First-principles data

Crystal  Space group  System  Theory  Remark  Result  experimental value
AlY3Mg2  P-3m1  -  WC  without LO-TO splitting  ω_max(Γ) 245 1/cm  -
Y4Po3Te  Pm-3m  -  DFT (r2SCAN)  -  DOS near EF (about ±0.2 eV) 0.603 states/eV per atom  -
ZnTa2  Fmmm  -  MACE-MPA-0 (machine-learned potential)  -  incompressibility 136 GPa  -
Hf3Co8Au  R3m  -  DFT-PBEsol  -  average volume per atom 13 A^3/atom  -
SnWS2Se2  R3m  -  HSE06+D3(BJ)  doubtful  calculated smallest valence-to-conduction band gap at the same k-point 1.619 eV  -
Pd2TeSe6  P-31m  -  DFT-PBEsol  -  average volume per atom 21 A^3/atom  -
ordered Ga0.6Al0.4P0.4Sb0.6  I-4m2  +1.5% shear strain between [110] and [001]  SevenNet-0 (machine-learned potential)  -  energy relative to the unstrained structure 0.383 meV/atom; shear stress τ 0.319 GPa  -
TeS2  P4_12_12  -  DFT-PBEsol  -  calculated electronic band gap 0.7 eV  -
Ni2Pt2Mn3Fe3  Pm  -  DFT-PBEsol  -  crystal density 11.57 g/cm^3; average nearest-neighbor distance 2.437 angstrom; cell length a 6.507 angstrom; cell length b 2.804 angstrom; cell length c 6.609 angstrom; conventional-cell β 90.99 °  -
K2ZnSe2  Ibam  on the lattice of K2MnSe2  DFT-PBEsol  -  calculated electronic band gap 2.1 eV  unstrained K2ZnSe2 (Ibam): band gap 3.4 eV (powder, diffuse reflectance)
Cs2SiH6  Fm-3m  -1% uniaxial strain along [001]  DFT (LDA)  -  energy relative to the unstrained structure 0.147 meV/atom; uniaxial tensile stress (negative in compression) -0.245 GPa  -
Cu2GaAlSe4  Aem2  -  LC-ωPBE  -  calculated smallest valence-to-conduction band gap at the same k-point 5.534 eV  -